Within r2SCAN, at 300 K with vibrations, BiAuNa2 (Cmcm) is found to have a mean atomic volume at T = 300 K (r²SCAN, lattice vibrations included) of 27.59 Å³/atom.
AcB2C2 (P4/mbm) was studied in r2SCAN, at 300 K with vibrations, where its mean atomic volume at T = 300 K (r²SCAN, lattice vibrations included) equals 12.60 Å³/atom.
Within r2SCAN, at 300 K with vibrations, MoP (P-6m2) is found to have a mean atomic volume at T = 300 K (r²SCAN, lattice vibrations included) of 14.52 Å³/atom. Experimentally, MoP (P-6m2) has a volume of 14.35 Å³/atom (diffraction).
InNaS2 (R-3m) was studied in r2SCAN, at 300 K with vibrations, where its mean atomic volume at T = 300 K (r²SCAN, lattice vibrations included) equals 21.38 Å³/atom. Experimentally, InNaS2 (R-3m) has a volume of 20.76 Å³/atom (diffraction).
BaPbB2O6 (R-3) was studied in r2SCAN, at 300 K with vibrations, where its mean atomic volume at T = 300 K (r²SCAN, lattice vibrations included) equals 13.83 Å³/atom.
Within r2SCAN+rVV10, at 300 K with vibrations, ZnNa2SiSe4 (I-42m) is found to have a mean atomic volume at T = 300 K (r²SCAN, lattice vibrations included) of 22.78 Å³/atom.
Within r2SCAN, at 300 K with vibrations, AlTiOs2 (Fm-3m) is found to have a mean atomic volume at T = 300 K (r²SCAN, lattice vibrations included) of 14.18 Å³/atom.
Within r2SCAN, at 300 K with vibrations, Co3ErSi2 (Imma) is found to have a mean atomic volume at T = 300 K (r²SCAN, lattice vibrations included) of 13.21 Å³/atom.
CoScC2 (Amm2) was studied in r2SCAN, at 300 K with vibrations, where its mean atomic volume at T = 300 K (r²SCAN, lattice vibrations included) equals 10.54 Å³/atom.
Within r2SCAN, at 300 K with vibrations, zircon thorium germanate is found to have a mean atomic volume at T = 300 K (r²SCAN, lattice vibrations included) of 14.46 Å³/atom. Experimentally, it has a volume of 14.24 Å³/atom (diffraction).
La4Si3 (I-43d) was studied in r2SCAN, at 300 K with vibrations, where its mean atomic volume at T = 300 K (r²SCAN, lattice vibrations included) equals 29.42 Å³/atom.
BaMg2Ge2O7 (Cmcm) was studied in r2SCAN, at 300 K with vibrations, where its mean atomic volume at T = 300 K (r²SCAN, lattice vibrations included) equals 15.28 Å³/atom.
Within r2SCAN, at 300 K with vibrations, CoP3 (Im-3) is found to have a mean atomic volume at T = 300 K (r²SCAN, lattice vibrations included) of 14.33 Å³/atom. As measured, CoP3 (Im-3) has a volume of 14.33 Å³/atom (diffraction).
Within r2SCAN, at 300 K with vibrations, strontium disulfide (SrS2) (P4/mbm) is found to have a mean atomic volume at T = 300 K (r²SCAN, lattice vibrations included) of 24.71 Å³/atom.
Within r2SCAN, at 300 K with vibrations, thorium diselenide (ThSe2) (Fm-3m) is found to have a mean atomic volume at T = 300 K (r²SCAN, lattice vibrations included) of 28.73 Å³/atom. Experiment gives ThSe2 (Pnma) a volume of 25.41 Å³/atom (diffraction).
Zr3B4C (R-3m) was studied in r2SCAN, at 300 K with vibrations, where its mean atomic volume at T = 300 K (r²SCAN, lattice vibrations included) equals 11.10 Å³/atom.
Within r2SCAN, at 300 K with vibrations, In2Pd3NiTm2 (Pn-3m) is found to have a mean atomic volume at T = 300 K (r²SCAN, lattice vibrations included) of 18.35 Å³/atom.
Mo2P3 (P-6m2) was studied in r2SCAN, at 300 K with vibrations, where its mean atomic volume at T = 300 K (r²SCAN, lattice vibrations included) equals 15.68 Å³/atom.
Within r2SCAN, at 300 K with vibrations, DyMoB4 (Pbam) is found to have a mean atomic volume at T = 300 K (r²SCAN, lattice vibrations included) of 10.65 Å³/atom.
Within r2SCAN, at 300 K with vibrations, NbKS2 (P63/mmc) is found to have a mean atomic volume at T = 300 K (r²SCAN, lattice vibrations included) of 20.40 Å³/atom. As measured, NbKS2 (P63/mmc) has a volume of 19.65 Å³/atom (diffraction).
Within r2SCAN, at 300 K with vibrations, Na24BeTe7F12 (P-43m) is found to have a mean atomic volume at T = 300 K (r²SCAN, lattice vibrations included) of 19.39 Å³/atom.
Within r2SCAN, at 300 K with vibrations, zinc-blende ZnSe (F-43m) is found to have a mean atomic volume at T = 300 K (r²SCAN, lattice vibrations included) of 22.93 Å³/atom. In the lab, ZnSe (F-43m) shows a volume of 22.76 Å³/atom (diffraction).
Within r2SCAN+rVV10, at 300 K with vibrations, BeCs4P2 (R-3m) is found to have a mean atomic volume at T = 300 K (r²SCAN, lattice vibrations included) of 40.60 Å³/atom.
CoScB2 (Pnma) was studied in r2SCAN, at 300 K with vibrations, where its mean atomic volume at T = 300 K (r²SCAN, lattice vibrations included) equals 10.13 Å³/atom.
NdGdB2O6 (P21/m) was studied in r2SCAN, at 300 K with vibrations, where its mean atomic volume at T = 300 K (r²SCAN, lattice vibrations included) equals 11.60 Å³/atom.
Within r2SCAN, at 300 K with vibrations, cerium disulfide (CeS2) (Fm-3m) is found to have a mean atomic volume at T = 300 K (r²SCAN, lattice vibrations included) of 23.79 Å³/atom. In the lab, CeS2 (Pnma) shows a volume of 22.42 Å³/atom (diffraction).
Within r2SCAN, at 300 K with vibrations, 2H delafossite copper indium oxide is found to have a mean atomic volume at T = 300 K (r²SCAN, lattice vibrations included) of 13.78 Å³/atom. In experiments on CuInO2 (R-3m), the volume is 13.60 Å³/atom (diffraction).
Within r2SCAN, at 300 K with vibrations, full-Heusler FeCo2Si is found to have a mean atomic volume at T = 300 K (r²SCAN, lattice vibrations included) of 11.08 Å³/atom.
Within r2SCAN, at 300 K with vibrations, Al9Ir3Y2 (Cmcm) is found to have a mean atomic volume at T = 300 K (r²SCAN, lattice vibrations included) of 16.71 Å³/atom.
Within r2SCAN+rVV10, at 300 K with vibrations, zinc blende cadmium selenide (F-43m) is found to have a mean atomic volume at T = 300 K (r²SCAN, lattice vibrations included) of 28.50 Å³/atom. Measurements on CdSe (P63mc) find a volume of 28.05 Å³/atom (diffraction).
Within r2SCAN, at 300 K with vibrations, Dy2Pt4Ga3 (Cmce) is found to have a mean atomic volume at T = 300 K (r²SCAN, lattice vibrations included) of 17.91 Å³/atom.
TmPt2B (P6222) was studied in r2SCAN, at 300 K with vibrations, where its mean atomic volume at T = 300 K (r²SCAN, lattice vibrations included) equals 15.99 Å³/atom.